| compound | symmetry | case | method | remark | result | expt. |
|---|---|---|---|---|---|---|
| AuNiTi4 | P4/mmm | - | r²SCAN+rVV10 | - | N(E) within ~0.2 eV of E_F 0.643 states/eV per atom | - |
| ZrGeC2 | P3m1 | in the ZrSiC2 lattice | HSE | - | calculated min. direct gap 1.794 eV | - |
| chalcopyrite MgSiAs2 | I-42d | +3% biaxial strain in the (001) plane | HSE | - | softest optical mode frequency at q = 0 (negative if unstable) 87.56 cm-1 | - |
| B3 beryllium telluride | - | +1% strain along the [001] axis, no transverse cell relaxation | HSE | - | calculated min. direct gap 4.481 eV | unstrained BeTe (zinc blende, F-43m): smallest direct gap 4.1 eV (300 K, optical reflection) |
| TiLi2N2 | P-3m1 | uniaxially strained by -1.2% along [1-100] | r²SCAN | without LO-TO splitting | ω_max(Γ) 705 cm-1 | - |
| Nb2Co3Cu | R-3m | - | SevenNet-l3i5 (machine-learned potential) | without LO-TO splitting | ω_max(Γ) 350 cm-1 | - |
| Al3GaN4 | P3m1 | uniaxially strained by -1.2% along [0001] | DD-r²SCANH | - | calculated energy band gap 5.60 eV | Al0.75Ga0.25N (alloy, wurtzite, P63mc): band gap 5.25 eV (film, 300 K, deep-UV photoluminescence) |
| NaH4WNS4 | I-4 | - | rVV10 | - | calculated energy band gap 1.70 eV | - |
| Pd3TiSi8 | Pm-3m | in the NiPd3Si8 lattice | r²SCAN | without LO-TO splitting | ω_max(Γ) 435 cm-1 | - |
| InSrCsCl6 | P312 | - | r²SCAN | - | softest optical mode frequency at q = 0 (negative if unstable) 17.67 cm-1; mean high-frequency relative permittivity 2.381; directionally averaged long-wavelength refractive index 1.543; n_e − n_o -0.055 | - |
| NbTaSc2Ge2 | P-4m2 | - | rev-vdW-DF2 | - | formation energy -0.60 eV per atom | - |
| Zn4MgSe5 | I-4m2 | - | DFT-LDA | - | average volume per atom 22.4 Å³ per atom | - |
| Ni8Co | I4/mmm | - | EAM (force field) | - | average volume per atom 10.9 Å³ per atom | - |
| MnPtCu2 | I4/mmm | - | DFT-LDA | - | N(E) within ~0.2 eV of E_F 0.441 states/eV per atom; average band velocity magnitude at E_F 5.527 10⁵ m/s; near-E_F spin polarization -15.67 %; max. atomic spin moment m_s 3.489 μB | - |
| DyHBr2 | P6_3/mmc | - | LDA+U | - | max. atomic spin moment m_s 4.828 μB | - |
| Pt2NbS3Se3 | Cm | - | vdW-DF3-opt2 | doubtful: it includes the strain energy of another functional's geometry | formation energy -0.55 eV per atom | - |
| Hg2AtBr3 | Cm | - | r²SCAN+D3(BJ) | - | theoretical density 6.712 g/cm^3; ⟨d_NN⟩ 2.539 Å; a 26.97 Å; b-axis length 4.587 Å; cell parameter along the c axis 7.048 Å; conventional unit cell angle β 105.1 ° | - |
| LaAuO2 | R-3m | - | PET-MAD-S 1.6 (machine-learned potential) | - | softest optical mode frequency at q = 0 (negative if unstable) 83.43 cm-1 | - |
| SnCaBaSb2 | Cmc2_1 | in the BaCaZnSb2 lattice | HSE | - | calculated energy band gap 0.00 eV | - |
| NaAlSe2 | I4/mcm | - | PET-OMAD-S (machine-learned potential) | - | formation energy -1.00 eV per atom | - |
| copper aluminum disulfide (CuAlS2) | R-3m | - | r²SCAN | - | average volume per atom 18.5 Å³ per atom | CuAlS2 (I-42d): volume 18.57 Å³/atom (diffraction) |
| gupeiite (triiron silicide) | - | - | DFT-LDA | - | calculated energy band gap 0.00 eV | band gap 0 eV (metallic, no gap) |
| ScY3Ge4 | Cm | - | GGA-PBEsol | - | N(E) within ~0.4 eV of E_F 0.519 states/eV per atom; Hill-averaged shear modulus G_H 59.86 GPa; VRH Young's modulus 146.8 GPa; frequency of the highest optical mode at Γ in the computed cell 227.3 cm-1; energy relative to the composition-weighted average of ScGe and YGe in their Cmcm forms 21.10 meV atom⁻¹; ν (Hill average) 0.226 | - |
| AlZr2Sc | P4/mmm | - | GGA-PBEsol | - | average volume per atom 20.3 Å³ per atom | - |
| Ga2Al4N3P3 | Cm | - | PET-MAD-S 1.6 (machine-learned potential) | - | average volume per atom 15.0 Å³ per atom | - |
| HfSn4S6Se4 | P3m1 | - | PET-OMat-S+D3(BJ) (machine-learned potential) | without LO-TO splitting | ω_max(Γ) 346 cm-1 | - |
| SnIrNiTi | I-4m2 | - | HSE | - | max. atomic spin moment m_s 0.804 μB | - |
| iron arsenic sulfide (FeAsS) | P2_1/c | pressure: 1.5 GPa | TPSSh | - | calculated energy band gap 1.29 eV | FeAsS (P21/c) at ambient pressure: band gap 0.78 eV |
| Zn2CuGe | Pmm2 | - | optB88-vdW | - | formation energy 0.13 eV per atom | - |
| ZnCd2SeTe2 | I-4m2 | +3.6% shear deformation between [001] and [100] | Stillinger-Weber (force field) | - | total energy per atom referenced to zero strain 3.090 meV atom⁻¹; shear stress τ 0.930 GPa | - |
| La2Mn2O3Se2 | I4/mmm | - | DFT-LDA | - | calculated energy band gap 0.56 eV | optical gap 1.38 eV (powder, absorption onset) |
| Ga2Rh3Ca | P6/mmm | - | GGA-PBEsol | - | elastic stiffness c44 80.40 GPa; orientationally averaged unscreened plasma frequency 5.175 eV; unscreened plasma energy in the basal plane 3.383 eV; Drude plasma frequency for light polarized along c 7.579 eV; direction-averaged ρλ 11.88 10⁻¹⁶ Ω m²; basal-plane resistivity scaling figure of merit (ρ_0λ) 22.07 10⁻¹⁶ Ω m² | - |